First-principles data

[revPBE] RuGa2 intermetallic in Fddd: ΔHf = -0.37 eV per atom; vs measured: formation enthalpy = -123 kJ/mol, or -0.4249 eV/atom (powder, high-temperature direct synthesis calorimetry)
[r2SCAN+U] orthorhombic LuFeO3: ΔHf = -2.84 eV per atom
[SCAN] barite-type BaCrO4: ΔHf = -2.62 eV per atom; vs measured: formation enthalpy = -1446 kJ/mol (298 K)
[r2SCAN+rVV10, corrected for spin-orbit coupling] Co3Sn2S2 (cobalt tin sulfide) in R-3m: ΔHf = -0.32 eV per atom